Computed values

Crystal  Symmetry  Case  experimental value  Theory  Remark  Result
Sc3InN4  P4/mmm  +2% uniaxial strain along [100], other dimensions held  -  PBEsol  -  lowest optical phonon at the zone centre (negative if imaginary) 115.9 cm⁻¹
Ti2Al3C4  P63/mmc  -  -  r2SCAN+SOC  -  density of states within about 0.4 eV of the Fermi level 0.154 states/eV per atom
cubic perovskite PbSnO3  Pm-3m  at 4 GPa, started as Pm-3m  PbSnO3 (Fd-3m) at ambient pressure: band gap 2.8 eV (powder, UV-vis diffuse reflectance)  GW (G₀W₀@PBE)  -  calculated band gap 3.07 eV
TaCu  C2/m  -  -  PET-OMat-S (machine-learned potential)  -  energy of formation 0.25 eV/atom
KMgH3  Pm-3m  -0.75% biaxial strain in the (001) plane  -  PBE  -  lowest optical phonon at the zone centre (negative if imaginary) 184.3 cm⁻¹
rhombohedral bismuth  R-3m  -  -  LDA  doubtful  density of states within about 0.4 eV of the Fermi level 0.133 states/eV per atom
Sr2ZrTiO6  P4/mmm  -  -  PBEsol  -  volume 13.0 Å³/atom
BePbF4  Pnma  under 2 GPa pressure  -  r²SCAN  -  mean electron mass 0.77 m_e
zinc-blende scandium nitride  -  -  -  PBE  -  mean electron mass 0.84 m_e
LaAg2  P6/mmm  -  -  PBEsol  without LO-TO splitting  top optical phonon 153 cm-1
Mn6GaSn  P-6m2  spin-polarized, FM  -  vdW-DF  -  net moment 1.11 μB/atom
ordered TlI0.5Br0.5  P4/mmm  -  -  PBEsol  -  energy of formation -0.79 eV/atom
K5AgS3  P-62m  -  -  PBE  -  volume 33.5 Å³/atom
Al  Fm-3m  -3.6% biaxial strain in the (110) plane, other dimensions held  -  SevenNet-0 (machine-learned potential)  -  energy relative to the unstrained cell 26.86 meV/atom; mean in-plane stress, positive in tension -7.961 GPa
GeTiO3  -  isolated sheet  -  LDA  -  mean electron mass 2.40 m_e
FeRu  P4/mmm  -  -  MACE-MPA-0 (machine-learned potential)  -  lowest optical phonon at the zone centre (negative if imaginary) 148.2 cm⁻¹
PrFe2GaBi  I4mm  -  -  LDA  4f moments left out  net moment 0.31 μB/atom
In4SiO8  C2/m  under 1.5 GPa pressure  -  SCAN  -  calculated band gap 1.73 eV
TiNbSe4  P-6m2  -  -  rev-vdW-DF2  -  energy of formation -0.96 eV/atom
ordered Ge0.2Si0.8C  I-4  uniaxially strained by -3% along [110]  -  GFN1-xTB (tight binding)  -  calculated smallest direct gap 2.256 eV
ordered CdSe0.5Te0.5  P3m1  under biaxial strain of +1.5% in the (0001) plane  -  PBE  -  strain normal to the (0001) plane -1.141 %
kappa-Co3AlC  -  -  -  LDA  doubtful: the average over energy may be far from the value at the Fermi level itself, and can even change the other way  density of states within about 0.2 eV of the Fermi level 0.525 states/eV per atom
Cs4CuVF8  I4/mcm  -  -  PBE+U  -  largest spin moment on one atom 2.660 μB
grattarolaite (Fe3PO7)  -  -  ordered moment 4.14 μB (for Fe, at 4.5 K, by neutron diffraction, on a powder)  PBEsol  not the ground state  largest spin moment on one atom 3.695 μB
KLaTi2O6  Pmm2  -  -  r²SCAN  -  hole mass (harmonic mean over directions) 1.393 m_e
lanthanum yttrium oxide  P3m1  uniaxially strained by +1.2% along [1-100]  -  GW (G₀W₀@PBE)  -  calculated smallest direct gap 6.057 eV
BeAu2  I4/mmm  -  -  optB88-vdW  doubtful; without LO-TO splitting  top optical phonon 558 cm-1
NaLaZr2O6  Pmma  Pmma order with 67% unlike pairs  -  LDA  -  hole mass (harmonic mean over directions) 1.800 m_e
MoAg  Cmmm  under biaxial strain of -1% in the (100) plane  -  PBE  -  density of states within about 0.2 eV of the Fermi level 0.725 states/eV per atom; mean Fermi velocity 5.462 10⁵ m/s; energy relative to the unstrained cell 0.527 meV/atom
ZrPbSi2O8  Pmmm  at 7.5 GPa  -  PBE  -  longest distance from Pb to its first shell of neighbours 2.121 Å; change in volume -3.754 %
Cu2AuCl3  P-3m1  -  -  PBE  doubtful  density of states within about 0.2 eV of the Fermi level 0.203 states/eV per atom
ordered Mo0.5W0.5O3  P4mm  +3% strain along the [100] axis, no transverse cell relaxation  -  HSE06@PBE  -  calculated band gap 1.76 eV